orthorhombic NbVW (Imma)
functional: r2SCAN
calculated electronic band gap: 0.00 eV

LiYS2 (P4/mmm)
functional: PBEsol
cell volume per atom: 19.6 Å³/atom

B1 zinc selenide
functional: PBEsol
cell volume per atom: 18.3 Å³/atom
experimental value: ZnSe (F-43m): volume = 22.55 Å³/atom (diffraction)

triclinic ordered GaSe1.75S0.25 (P1)
functional: DD-r²SCANH
calculated electronic band gap: 1.91 eV

tetragonal Sc2CrAuC (P4/mmm), at p = 4 GPa
functional: AM05
remark: doubtful: differences from other cells or methods may come from unequal k-meshes, smearings or other settings
maximum site-projected spin moment: 1.914 Bohr magnetons

tetragonal CaRuNiGa2 (I-4m2)
functional: AM05
cell volume per atom: 17.2 Å³/atom

orthorhombic tin monosulfide (Pnma), at p = 4.5 GPa
functional: r²SCAN50
calculated electronic band gap: 2.48 eV
experimental value: SnS (Pnma) at ambient pressure: band gap = 1.06 eV (single crystal, 300 K, indirect, XPS and IPES)

monoclinic ordered VPtS3Te0.5Se0.5 (Cm)
functional: LDA
remark: doubtful: it includes the strain energy of another functional's geometry
formation energy per atom: -0.62 eV/atom

tetragonal AlBN2 (P-4m2), +0.75% isotropic strain within the (110) plane
functional: DD-r²SCANH
calculated direct gap Eg,dir: 5.167 eV

cubic ordered Mg0.75Zn0.25Te (P-43m)
functional: PBEsol+D3
remark: doubtful: it includes the strain energy of another functional's geometry
ZnTe–MgTe mixing energy (F-43m endmembers as reference): 15.20 meV per atom

hexagonal Ti2CuC (P63/mmc)
functional: SevenNet-l3i5 (machine-learned potential)
bulk modulus B0: 131 GPa

Li2TiCl6 (R-3)
functional: r²SCAN+D3(BJ)
formation energy per atom: -1.99 eV/atom

rhombohedral ordered Cd0.5Hg0.5S (R3m), at p = 6 GPa
functional: Stillinger-Weber (force field)
cell volume per atom: 23.0 Å³/atom

Sc4S7O (Cm)
functional: r2SCAN
formation energy per atom: -1.88 eV/atom

rhombohedral IrCuAl4 (R-3m)
functional: MACE-MPA-0 (machine-learned potential)
elastic stiffness coefficient c44: 38.98 GPa
Poisson's ratio (Voigt–Reuss–Hill average): 0.324
polycrystalline P-wave velocity: 5.198 km/s
aggregate shear-wave velocity VS: 2.652 km/s
Debye temperature (elastic): 346.5 K

monoclinic lead metaniobate (C2/m), +3% isotropic strain within the (001) plane
functional: r2SCAN
strain energy per atom: 15.70 meV per atom
average in-plane stress (σxx + σyy)/2 (tensile > 0): 5.554 GPa